DFT results

1. TlCl2 (I41/a): r²SCAN+rVV10 atomic volume 30.5 Å³/atom
2. CaU$_{2}$O$_{6}$ (Immm, #71): DFT (r2SCAN) crystallographic density D$_{x}$ 8.80 g/cm³, E$_{compound}$ − E$_{competing}$ phases 12 meV atom⁻¹, cohesive energy E$_{c}$ 6.90 eV per atom
3. LaMg$_{3}$Rh(11$\bar{1}$) slab (P2$_{1}$/m, #11): DFT (r2SCAN) E$_{surf}$ 0.81 J/m2
4. Cu$_{2}$ZnSnTe$_{2}$Se$_{2}$ (C2, #5): a search for surface states (r²SCAN) (remark: may differ on a face or cut of like energy; a narrow gap among heavy atoms, without spin-orbit coupling) surface band gap (semilocal DFT) 0.00 eV
5. inverse perovskite Ba$_{3}$SiO, start: r²SCAN: GW (G0W0@r²SCAN) calculated E$_{gap}$ 0.79 eV [experiment: band gap 0.62 eV (orthorhombic inverse perovskite, ceramic, 300 K, diffuse reflectance)]
6. CaMgS2 (R-3m): PBEsol ΔSCF, scaled to measurement estimated energy of the first Ce³⁺ 4f–5d absorption band 2.78 eV
7. Ba2ZnSb2 (Ibam), start: r²SCAN: GW (G0W0@r²SCAN) calculated E$_{gap}$ 0.97 eV
8. ZnSnBi$_{2}$ (I$\bar{4}$2d, #122): r²SCAN+rVV10 (remark: with most of the surface rearranged) A({001})/A$_{total}$ from the Wulff construction 0.0 %
9. Zr$_{4}$InC$_{3}$ (P6$_{3}$/mmc, #194): DFT (r2SCAN) crystallographic density D$_{x}$ 6.79 g/cm³, E$_{compound}$ − E$_{competing}$ phases 0 meV atom⁻¹, cohesive energy E$_{c}$ 6.93 eV per atom, DOS at the Fermi level 0.21 per eV per atom
10. Fe$_{31}$RhPd$_{32}$ (I4/mmm, #139): DFT (r2SCAN) enthalpy of formation -0.12 eV per atom
11. Nb$_{5}$Ge$_{3}$(213) slab (I4/mcm, #140): DFT (r2SCAN) r2SCAN molecular adsorption energy of H$_{2}$O -1.04 eV
12. BaMg$_{2}$Au$_{3}$ (Cmcm, #63), $\mathrm{V_{Mg}}$[0] defect: DFT (r2SCAN) total magnetic moment difference (cell with one vacancy minus perfect cell) 0.00 μ_B